LaAlTa2O8 (Cm, monoclinic), neutral O vacancy (site 4 of 8), 48-atom supercell by SCAN+rVV10 → total spin magnetic moment of the cell 2 Bohr magnetons, largest local spin magnetic moment μ_spin 0.841 Bohr magnetons
NiSiP2 (P3m1, trigonal) by r2SCAN+rVV10 → mean atomic volume 16.6 Å^3/atom
Ba2SiS4 (Ama2, orthorhombic) by SCAN (remark: doubtful: it includes the strain energy of another functional's geometry) → heat of formation -1.85 eV atom⁻¹
Li7AuN2 (Cmmm, orthorhombic), C at the N position, 1/12 substitution by HSE06 → calculated largest spacing between adjacent energy levels near the Fermi level 0.266 eV, calculated E_LUMO − E_HOMO 0.266 eV, total spin magnetic moment of the cell 1 Bohr magnetons, largest local spin magnetic moment μ_spin 0.559 Bohr magnetons
BaRu2O8 (C2/m, monoclinic) by PBEsol → lowest Γ-point phonon frequency excluding acoustic modes (imaginary reported as negative) 42.69 1/cm
MgNi5P2 (Immm) by r2SCAN → density of states within about 0.2 eV of the Fermi energy 0.572 states/eV per atom
SrSnS2 (P21/m), (100) surface, 8.4 Å film by HSE06 → valence band maximum below the vacuum level 4.80 eV
HfNb3CN2(100) (Imm2, orthorhombic), 11.0 Å thick layer by r2SCAN → density of states within about 0.2 eV of the Fermi energy 0.470 states/eV per atom
ScRhAu2 (P4/mmm), neutral Au-on-Sc antisite, 32-atom cell by r2SCAN-L → density of states within about 0.4 eV of the Fermi energy 0.283 states/eV per atom
FePt4Zn (P4/mmm), (110) surface, 5.8 Å film by HSE06 (remark: doubtful: it includes the strain energy of another functional's geometry) → surface formation energy 1.94 J m⁻²
ZrS2 (C2/m, monoclinic), neutral S vacancy (site 2 of 3), 36-atom supercell by r2SCAN → mean outward relaxation of the nearest neighbours around the defect 0.399 Å, maximum displacement of a host atom from its unrelaxed position 0.415 Å
orthorhombic MnCoSi by PBEsol → spin polarisation of the electronic states near the Fermi level -17.99 %, largest local spin magnetic moment μ_spin 2.717 Bohr magnetons [observed: ordered moment 2.6 μB (for Mn, at 4.2 K, by neutron diffraction)]
Mg2Cd2ZnS5 (Cm, monoclinic) by PBEsol → polycrystalline shear modulus in the Voigt-Reuss-Hill approximation 20.04 GPa, isotropic Young's modulus in the Voigt–Reuss–Hill (VRH) scheme 54.31 GPa, ν_VRH 0.355, polycrystalline longitudinal sound velocity 4.933 km s⁻¹, speed of sound (shear waves, polycrystal) 2.340 km s⁻¹
Ag2CO3 (P21/m), Ir substituting for Ag, 25% Ir by r2SCAN (remark: doubtful) → total spin magnetic moment of the cell 0.333 Bohr magnetons, largest local spin magnetic moment μ_spin 0.214 Bohr magnetons
ZrTiSe3Te (P3m1, trigonal), neutral Te-on-Ti antisite defect, 54-atom host supercell, chemical potentials taken from the elemental phases by vdW-DF2 (remark: doubtful: it includes the strain energy of another functional's geometry) → defect formation energy 4.27 eV
SrPbTi2O6 (P-1, triclinic), neutral Li in an interstitial position, 40-atom supercell by DSH → calculated E_LUMO − E_HOMO 0.000 eV
Zr3ZnN (Cmcm, orthorhombic), neutral Zr vacancy (15-fold site), 30-atom host supercell, chemical potentials taken from the elemental phases by PBEsol → defect formation energy 3.62 eV
Ba2SrPd (Immm, orthorhombic), Cd at the Pd position, with 11.1% cadmium by HSE06 → density of states within about 0.4 eV of the Fermi energy 0.734 states/eV per atom
Hf3Au2Al (Fd-3m, cubic), neutral Al vacancy, 24-atom host supercell, chemical potentials taken from the elemental phases by r2SCAN+SOC → defect formation energy 2.38 eV
Pt2Pd2Ni5(100) (C2/m, monoclinic), 5.2 Å thick layer by PBEsol → density of states within about 0.2 eV of the Fermi energy 1.668 states/eV per atom, spin polarisation of the electronic states near the Fermi level -51.84 %, largest local spin magnetic moment μ_spin 0.837 Bohr magnetons
NiWO4(001) (P21/c, monoclinic), 7.5 Å thick layer by PBEsol+DMFT → largest local d moment surviving at long times in the paramagnet 1.860 Bohr magnetons, max. instantaneous d moment 1.903 Bohr magnetons
LuBiO3(11-20) (R3c, rhombohedral), 8.8 Å thick layer by HISS → valence band maximum below the vacuum level 6.97 eV
Pt2NiPdS8 (P-1) by rVV10 → mean atomic volume 18.2 Å^3/atom
ZnCd4S2Te3 (Cm, monoclinic) by HSE06 → mean atomic volume 29.6 Å^3/atom